Calculated properties

crystal; space group; system; experiment; method; remark; result
GaB₃N₃P; R3m; -; -; HSE06 hybrid DFT; -; lowest optical phonon at the zone centre (negative if imaginary) 141.2 cm⁻¹
NiCuAl₂; Cm; -; -; DFT-LDA; -; "density of states within about 0.2 eV of the Fermi level 0.232 states/eV per atom; mean Fermi velocity 8.361 10⁵ m/s; Drude plasma energy (mean over directions) 6.181 eV; resistivity times mean free path, ρλ (mean over directions) 12.03 10⁻¹⁶ Ω m²"
Nb2Ta2CN2; Imm2; -; -; HSE06 hybrid DFT; -; density of states within about 0.2 eV of the Fermi level 0.353 states/eV per atom
Ca₂AgIn; P4/mmm; -; -; DFT-LDA; doubtful; mean Fermi velocity 4.865 10⁵ m/s
Y₂ZnPd₃; R3̄m; -; -; HSE06 hybrid DFT; -; lowest optical phonon at the zone centre (negative if imaginary) 58.05 cm⁻¹
VTe₂ (vanadium ditelluride); P6̄m2; (0001) biaxial strain, ε = +2%; -; r2SCAN+rVV10; -; magnetic moment 0.33 μB per atom
half-Heusler HfPtPb; F4̄3m; -; -; PET-OMat-S (machine-learned potential); -; formation energy -0.65 eV per atom
LaCuOSe (lanthanum copper oxyselenide); P4/nmm; with the lattice vectors of LaCuOTe; unstrained LaCuOSe (P4/nmm): band gap 2.8 eV (powder, diffuse reflectance absorption edge); DD-RSH-CAM+SOC; -; computed smallest direct gap 2.624 eV